DFT results

PBE0 run on lutetium borate (LuBO3) [No. 74] finished: calculated smallest direct band-gap energy Eg,dir = 5.23 eV, mass density = 6.97 g/cm3, energy relative to the most stable decomposition products = 401 meV/atom [experiment: LuBO3 (phase not stated): density 6.9 g/cm³]
hybrid DFT (HSE06) run on Sn2SbTe2 [Pmn21] finished: calculated smallest direct band-gap energy Eg,dir = 0.08 eV
B3LYP run on Ti9Sn4O26 [No. 136] finished: calculated smallest direct band-gap energy Eg,dir = 3.73 eV, calculated band gap including spin-orbit coupling = 3.73 eV, mass density = 5.07 g/cm3, energy relative to the most stable decomposition products = 46 meV/atom
hybrid DFT (HSE06) run on Cd3Te2S [No. 36] finished: calculated smallest direct band-gap energy Eg,dir = 1.70 eV
hybrid DFT (HSE06) run on AgPN2 [No. 122] finished: calculated smallest direct band-gap energy Eg,dir = 4.17 eV, calculated band gap including spin-orbit coupling = 3.31 eV, mass density = 6.30 g/cm3, energy relative to the most stable decomposition products = 144 meV/atom
r²SCAN+rVV10 run on PbHg3Ti4O12 [No. 148] finished: calculated smallest direct band-gap energy Eg,dir = 2.09 eV [experiment: PbHg3Ti4O12 (cubic A-site-ordered quadruple perovskite, Im-3): band gap 2.12 eV (powder, UV-Vis-NIR absorption)]
hybrid DFT (HSE06) run on Ta2MoO8 [Cmm2] finished: calculated smallest direct band-gap energy Eg,dir = 2.86 eV
hybrid DFT (HSE06) run on LiBa2Mg2Ga5N8 [P2/m] finished: calculated smallest direct band-gap energy Eg,dir = 2.64 eV
hybrid DFT (HSE06) run on As2O2S [No. 14] finished: calculated smallest direct band-gap energy Eg,dir = 3.84 eV
hybrid DFT (HSE06) run on Sr4Al6WO16 [I-4] finished: calculated smallest direct band-gap energy Eg,dir = 5.21 eV, calculated band gap including spin-orbit coupling = 5.21 eV
hybrid DFT (HSE06) run on GeSi2O6 [P212121] finished: calculated smallest direct band-gap energy Eg,dir = 6.38 eV
hybrid DFT (HSE06) run on Nb2VO6 [No. 136] finished: calculated smallest direct band-gap energy Eg,dir = 0.78 eV, calculated band gap including spin-orbit coupling = 0.75 eV
r²SCAN+rVV10 run on wurtzite MgTe [P63mc] finished: calculated smallest direct band-gap energy Eg,dir = 3.16 eV [experiment: band gap 3.49 eV (β, wurtzite, direct)]
DFT-PBEsol run on LiScRhSb [No. 216] finished: calculated smallest direct band-gap energy Eg,dir = 1.29 eV
hybrid DFT (HSE06) run on antimony telluride (Sb2Te3) [No. 62] finished: calculated smallest direct band-gap energy Eg,dir = 0.95 eV
hybrid DFT (HSE06) run on CsLu(SeO3)Br2 [No. 14] finished: calculated smallest direct band-gap energy Eg,dir = 5.62 eV, calculated band gap including spin-orbit coupling = 5.48 eV, mass density = 4.60 g/cm3, energy relative to the most stable decomposition products = 4 meV/atom
r²SCAN+U run on potassium cuprate(III) (KCuO2) [No. 12] finished: calculated smallest direct band-gap energy Eg,dir = 1.62 eV
hybrid DFT (HSE06) run on SrHgO2 [No. 166] finished: calculated smallest direct band-gap energy Eg,dir = 4.20 eV
hybrid DFT (HSE06) run on PbGeTe2 [No. 160] finished: calculated smallest direct band-gap energy Eg,dir = 1.14 eV
hybrid DFT (HSE06) run on PtTiO4 [No. 62] finished: calculated smallest direct band-gap energy Eg,dir = 3.18 eV
r²SCAN+D4 run on Pt3As2Se9 [P31m] finished: calculated smallest direct band-gap energy Eg,dir = 1.05 eV
hybrid DFT (HSE06) run on Li2MgGeTe4 [No. 82] finished: calculated smallest direct band-gap energy Eg,dir = 2.14 eV
hybrid DFT (HSE06) run on CaAlO(BO3) [No. 56] finished: calculated smallest direct band-gap energy Eg,dir = 6.59 eV
r²SCANh run on DyScSe3 [No. 62] (remark: 4f levels left out) finished: calculated smallest direct band-gap energy Eg,dir = 2.39 eV, calculated band gap including spin-orbit coupling = 2.11 eV